Simulation summary

[DFT-r2SCAN] monoclinic N5Nb3TaV in No. 8, -3.6% equibiaxial strain in (001): lattice parameter a = 7.320 Å, b lattice parameter = 2.814 Å, unit-cell edge length c = 10.06 Å, D_calc = 9.717 g cm⁻³, mean nearest-neighbour distance = 2.113 Å, shortest Nb nearest-neighbour distance = 2.106 Å
[DFT-PBEsol] orthorhombic C3Si2 in No. 74: lattice parameter a = 2.578 Å, b lattice parameter = 2.945 Å, unit-cell edge length c = 24.45 Å, D_calc = 3.300 g cm⁻³, mean nearest-neighbour distance = 1.685 Å, shortest C nearest-neighbour distance = 1.533 Å
[DFT-PBEsol] ilmenite-type O3SnZn, +1.5% equibiaxial strain in (0001): lattice parameter a = 5.395 Å, unit-cell edge length c = 13.85 Å, D_calc = 6.624 g cm⁻³, mean nearest-neighbour distance = 2.046 Å, shortest Sn nearest-neighbour distance = 2.064 Å, distance from tin to the furthest atom in its first coordination sphere = 2.136 Å [measured: unstrained O3SnZn (ilmenite, R-3): a = 5.284, c = 14.091 Å (powder X-ray diffraction)]
[DFT-PBEsol] rhombohedral BaTiO3 in R3m, -1% biaxial strain in the (0001) plane: lattice parameter a = 5.593 Å, unit-cell edge length c = 6.969 Å, D_calc = 6.154 g cm⁻³, mean nearest-neighbour distance = 2.062 Å, shortest Ba nearest-neighbour distance = 2.768 Å, distance from barium to the furthest atom in its first coordination sphere = 2.892 Å [measured: unstrained BaTiO3 (phase not stated): density = 6.02 g/cm³ (with 0.45 wt% Fe2O3); unstrained BaTiO3 (rhombohedral, R3m): a = 5.656, c = 6.951 Å (hexagonal axes)]
[DFT-PBEsol] ThCr2Si2-type Co2LaP2, +1% equibiaxial strain in (110): lattice parameter a = 3.679 Å, unit-cell edge length c = 11.49 Å, D_calc = 6.808 g cm⁻³, mean nearest-neighbour distance = 2.369 Å, shortest P nearest-neighbour distance = 2.191 Å, distance from phosphorus to the furthest atom in its first coordination sphere = 2.191 Å [measured: unstrained Co2LaP2 (tetragonal layered ThCr2Si2-type, I4/mmm): a = 3.814, c = 11.041 Å (powder, diffraction)]
[DFT-PBEsol] vacancy-ordered double perovskite Cs2SnCl6 in Fm-3m: lattice parameter a = 10.35 Å, D_calc = 3.582 g cm⁻³, mean nearest-neighbour distance = 2.719 Å, shortest Cl nearest-neighbour distance = 2.451 Å, distance from chlorine to the furthest atom in its first coordination sphere = 2.451 Å [measured: a = 10.35 Å (K2PtCl6 type)]
[DFT-PBEsol] monoclinic ordered Cd0.5Hg0.5S0.875Se0.125 in No. 6, -0.5% equibiaxial strain in (001): lattice parameter a = 6.761 Å, b lattice parameter = 4.149 Å, unit-cell edge length c = 14.51 Å, D_calc = 6.344 g cm⁻³, mean nearest-neighbour distance = 2.536 Å, shortest Hg nearest-neighbour distance = 2.528 Å
[DFT (LDA)] monoclinic ordered Hf0.25Ti0.75O2 in No. 10, -1% equibiaxial strain in (100): lattice parameter a = 4.661 Å, b lattice parameter = 2.969 Å, unit-cell edge length c = 9.120 Å, D_calc = 5.921 g cm⁻³, mean nearest-neighbour distance = 1.950 Å, shortest O nearest-neighbour distance = 1.939 Å
[DFT-PBEsol] tetragonal AgCo2Pd2Si5 in No. 99: lattice parameter a = 2.803 Å, unit-cell edge length c = 16.55 Å, D_calc = 7.394 g cm⁻³, mean nearest-neighbour distance = 2.496 Å
[DFT-PBEsol] rhombohedral ordered Zr0.8Ti0.2N in No. 166, -0.5% equibiaxial strain in (0001): lattice parameter a = 3.163 Å, unit-cell edge length c = 38.96 Å, D_calc = 7.125 g cm⁻³, mean nearest-neighbour distance = 2.231 Å, shortest Zr nearest-neighbour distance = 2.253 Å, distance from zirconium to the furthest atom in its first coordination sphere = 2.268 Å
[DFT-r2SCAN] rhombohedral ordered ScIn0.5Al0.5O3 in No. 146, +2% equibiaxial strain in (0001): lattice parameter a = 5.364 Å, unit-cell edge length c = 13.63 Å, D_calc = 4.805 g cm⁻³, mean nearest-neighbour distance = 2.003 Å, shortest Sc nearest-neighbour distance = 2.073 Å, distance from scandium to the furthest atom in its first coordination sphere = 2.211 Å
[DFT-PBEsol] trigonal Ge2NiRu2Si in No. 156, 3 GPa: lattice parameter a = 4.149 Å, unit-cell edge length c = 5.142 Å, D_calc = 9.405 g cm⁻³, mean nearest-neighbour distance = 2.491 Å, shortest Ge nearest-neighbour distance = 2.473 Å, distance from germanium to the furthest atom in its first coordination sphere = 2.996 Å
[DFT-PBEsol] tetragonal IMgScSe2 in No. 119: lattice parameter a = 4.261 Å, unit-cell edge length c = 15.94 Å, D_calc = 4.066 g cm⁻³, mean nearest-neighbour distance = 2.650 Å, shortest I nearest-neighbour distance = 3.013 Å, distance from iodine to the furthest atom in its first coordination sphere = 3.013 Å
[DFT-PBEsol] trigonal ordered Cs0.5K0.5Br in No. 164: lattice parameter a = 4.725 Å, unit-cell edge length c = 8.398 Å, D_calc = 3.394 g cm⁻³, mean nearest-neighbour distance = 3.386 Å, shortest K nearest-neighbour distance = 3.326 Å, distance from potassium to the furthest atom in its first coordination sphere = 3.326 Å
[DFT-PBE] monoclinic GeO6SiW in No. 3, +2% equibiaxial strain in (001): lattice parameter a = 4.781 Å, b lattice parameter = 6.582 Å, unit-cell edge length c = 5.305 Å, D_calc = 4.164 g cm⁻³, mean nearest-neighbour distance = 1.711 Å, shortest Si nearest-neighbour distance = 1.640 Å
[DFT-PBEsol] orthorhombic Co5Ge6RuZr in No. 35, -1.5% equibiaxial strain in (010): lattice parameter a = 4.905 Å, b lattice parameter = 9.015 Å, unit-cell edge length c = 7.609 Å, D_calc = 9.108 g cm⁻³, mean nearest-neighbour distance = 2.399 Å, shortest Zr nearest-neighbour distance = 2.595 Å
[PBE+U] rhombohedral AsFeNaO4 in No. 148: lattice parameter a = 5.103 Å, unit-cell edge length c = 26.98 Å
[DFT-PBEsol] orthorhombic ScSi2V in No. 26, +4.5% axial strain in the [001] direction: lattice parameter a = 3.589 Å, b lattice parameter = 4.984 Å, unit-cell edge length c = 6.846 Å, D_calc = 4.125 g cm⁻³, mean nearest-neighbour distance = 2.480 Å, shortest V nearest-neighbour distance = 2.601 Å
[DFT-PBEsol] La2ScRuO6 in P4/mmm, at 3 GPa: lattice parameter a = 3.947 Å, unit-cell edge length c = 7.923 Å, D_calc = 6.995 g cm⁻³, mean nearest-neighbour distance = 2.129 Å, shortest Ru nearest-neighbour distance = 1.955 Å, distance from ruthenium to the furthest atom in its first coordination sphere = 1.973 Å
[PBE+D3(BJ)] rhombohedral P2PbSi in No. 160: lattice parameter a = 3.734 Å, unit-cell edge length c = 25.29 Å, D_calc = 4.847 g cm⁻³, mean nearest-neighbour distance = 2.341 Å, shortest P nearest-neighbour distance = 2.192 Å, distance from phosphorus to the furthest atom in its first coordination sphere = 2.347 Å
[DFT-PBE] HfSeTe, sheet: lattice parameter a = 3.871 Å, mean nearest-neighbour distance = 2.756 Å, out-of-plane distance between the outermost atoms = 3.337 Å
[DFT-r2SCAN] trigonal Bi2Ga2InSb in No. 156, +1.5% equibiaxial strain in (0001): lattice parameter a = 4.612 Å, unit-cell edge length c = 11.02 Å, D_calc = 6.495 g cm⁻³, mean nearest-neighbour distance = 2.745 Å, shortest Bi nearest-neighbour distance = 2.753 Å, distance from bismuth to the furthest atom in its first coordination sphere = 2.923 Å
[DFT-PBE] orthorhombic O7TaY3 in No. 63, +1% equibiaxial strain in (001): lattice parameter a = 7.529 Å, b lattice parameter = 10.65 Å, unit-cell edge length c = 7.460 Å, D_calc = 6.213 g cm⁻³, mean nearest-neighbour distance = 2.112 Å, shortest Y nearest-neighbour distance = 2.214 Å
[DFT-PBEsol] cubic PdTe2 in No. 205, 3 GPa: lattice parameter a = 6.532 Å, D_calc = 8.619 g cm⁻³, mean nearest-neighbour distance = 2.697 Å, shortest Te nearest-neighbour distance = 2.697 Å, distance from tellurium to the furthest atom in its first coordination sphere = 2.961 Å, volume strain ε_V = -2.943 % [measured: PdTe2 (CdI2 type, P-3m1) at ambient pressure: density = 8.29 g/cm³ (polycrystal)]
[DFT-PBE] orthorhombic O4TaTl in No. 36: lattice parameter a = 3.754 Å, b lattice parameter = 16.41 Å, unit-cell edge length c = 5.575 Å, D_calc = 8.690 g cm⁻³, mean nearest-neighbour distance = 2.043 Å, shortest Tl nearest-neighbour distance = 2.287 Å
[DFT-PBEsol] orthorhombic GeSb2SeTe3 in No. 44: lattice parameter a = 5.884 Å, b lattice parameter = 6.009 Å, unit-cell edge length c = 11.90 Å, D_calc = 6.139 g cm⁻³, mean nearest-neighbour distance = 2.781 Å
[DFT-PBEsol] cubic ordered Sn0.25Si0.75C in No. 215, -0.5% axial strain in the [111] direction: lattice parameter a = 4.518 Å, D_calc = 4.521 g cm⁻³, mean nearest-neighbour distance = 1.933 Å, shortest Sn nearest-neighbour distance = 2.099 Å, distance from tin to the furthest atom in its first coordination sphere = 2.102 Å, average strain perpendicular to the loading direction = 0.068 %
[DFT-PBEsol] trigonal Ag2AuSn in No. 156, +0.5% equibiaxial strain in (0001): lattice parameter a = 3.045 Å, unit-cell edge length c = 9.405 Å, D_calc = 11.69 g cm⁻³, mean nearest-neighbour distance = 2.875 Å, shortest Ag nearest-neighbour distance = 2.827 Å, distance from silver to the furthest atom in its first coordination sphere = 3.071 Å
[DFT-PBE] Sr3Mg2Ni8Sn in C2/m: lattice parameter a = 15.67 Å, b lattice parameter = 4.046 Å, unit-cell edge length c = 9.502 Å, β (conventional cell) = 118.4 °
[DFT-PBEsol] cubic GaIn2K in No. 216: lattice parameter a = 7.433 Å, D_calc = 5.473 g cm⁻³, mean nearest-neighbour distance = 3.219 Å
[DFT-PBE] trigonal MoNb3W2 in No. 156: lattice parameter a = 4.568 Å, unit-cell edge length c = 5.609 Å, D_calc = 12.16 g cm⁻³, mean nearest-neighbour distance = 2.787 Å, shortest W nearest-neighbour distance = 2.783 Å, distance from tungsten to the furthest atom in its first coordination sphere = 2.826 Å
[DFT-PBEsol] SiSn3Se8 in Cmmm, at 1 GPa: lattice parameter a = 10.36 Å, b lattice parameter = 10.78 Å, unit-cell edge length c = 5.324 Å, D_calc = 5.675 g cm⁻³, mean nearest-neighbour distance = 2.709 Å, average Si-site bond length (8 nearest neighbors) = 2.857 Å